Computed values

Within DFT (PBEsol), Co2Zn2N [P4/mmm] is found to have a bulk modulus K of 189 GPa.

The (001) surface plane of tetragonal CaO$_2$ [#139] was studied in r2SCAN+rVV10, where its specific surface energy equals 0.36 J m-2.

A He$_\text{i}$ center in hexagonal Nb$_3$TeS$_3$ [#176] was studied in r2SCAN+rVV10, where its interstitial helium binding energy equals 0.04 eV, its volume change on inserting one He atom equals -0.4 Å³ and its change in the cell's net magnetic moment due to a single helium interstitial equals 0.00 Bohr magnetons.

Within DFT (r2SCAN), the (01-11) surface of Mg3BeGa5 [P321] is found to have a specific surface energy of 0.90 J m-2.

Within r2SCAN+rVV10, triclinic LiAlSiTeSe$_3$ [#1] is found to have an elastic shear modulus of 18 GPa and a Young's modulus of elasticity of 45 GPa.

Within r2SCAN+U, orthorhombic K$_2$Mn(SO$_4$)F$_3$ [#60] is found to have an enthalpy of formation of -2.42 eV atom⁻¹.

B20 CoSi was studied in DFT (r2SCAN), where its bulk modulus K equals 247 GPa. As measured, it has a bulk modulus of 207 GPa.

Within r2SCAN+rVV10, BiSbO3(SeO4) [P-3] is found to have a net magnetization of 0.00 μB/atom.